crystal	space group	experimental value	functional	ε_s
Cs11BaYZr5As12	P1	-	r²SCAN	13.3
MnO₆Ti₂	Pnnm, no. 58	-	r²SCAN, with HSE06's ε∞	81.6
Ca₂O₁₂Sc₂TiY₂Zr	Pc, no. 7	-	r²SCAN	32.1
Cs4OF2	Cmmm	-	r²SCAN+rVV10	8.4
iron(III) titanate (Fe₂TiO₅)	Cmc2₁, no. 36	-	r²SCAN+U, with HSE06's ε∞	20.3
HgMgS₂	R-3m, no. 166	-	HSEsol	7.8
aluminium metaborate (AlB₃O₆)	P6₃/m, no. 176	-	r²SCAN	4.5
Al₃Cu₅Ga₂O₁₀	R-3m, no. 166	-	r²SCAN	9.4
As₂In₈Se₉	P3, no. 143	-	r²SCAN+rVV10	10.3
O₆PoTi₂	C2, no. 5	-	HSE	69.5
Ca₂Mg₃P₄Zn	P-3m1, no. 164	-	r²SCANh	14.4
H-type lanthanum pyrosilicate	P-1, no. 2	-	r²SCAN0	12.9
hafnium zirconate (HfZrO₄)	P2/c, no. 13	Hf0.5Zr0.5O2 (ferroelectric orthorhombic, Pca21): static permittivity = 40 (film, 10 nm, C-V measurement)	r²SCAN	23.9
PZT 75/25 (Pb₄Zr₃TiO₁₂)	R3m, no. 160	PbZr0.75Ti0.25O3 (alloy): static permittivity = 380 (ceramic, doped with 1 mol% Nb2O5)	HSE	115.9
Ca₄O₂₀Si₄Ti₃Zr	P-1, no. 2	-	PBE0	33.8
C₂MnO₆Sr	P-31c, no. 163	-	r²SCAN+U, with HSE06's ε∞	10.2
ZnSiSb2	I-42d	-	r²SCANh	13.8
Al₂N₃Sc	Cmc2₁, no. 36	-	r²SCAN	11.2
BrF₅Sr	P-1, no. 2	-	PBE0	6.4
Pb7Sb2F20	Imm2	-	r²SCAN+rVV10	29.4
Nb₉O₄₀Sc₁₀Ta	C2, no. 5	-	r²SCAN	90.8
Rb2PbF6	P-3m1	-	r²SCAN0	7.2
K7NaNb8O16F16	P1	-	r²SCANh	13.8
CaCoTi2O6	P42/nmc	-	r²SCAN+U, with PBEsol+U's ε∞	137.7
Al₂Mg₃O₁₈Si₆	Cccm, no. 66	-	r²SCAN	4.7
Ti5O9(SO4)	P-1	-	HSE	29.3
brannerite-type magnesium metavanadate	-	-	r²SCAN	14.2
ClInS₂Sb₂Se₂	C2/m, no. 12	-	r²SCAN+rVV10	48.2
SnGeS2	Pmc21	-	r²SCANh	19.6
silver antimony disulfide (AgSbS₂)	Cm, no. 8	-	HSE	23.4
Pb3SnGe4Te8	Cm	-	r²SCAN+rVV10	242.4
Bi₂Pb₃Te₆	R-3m, no. 166	-	r²SCAN+rVV10	103.6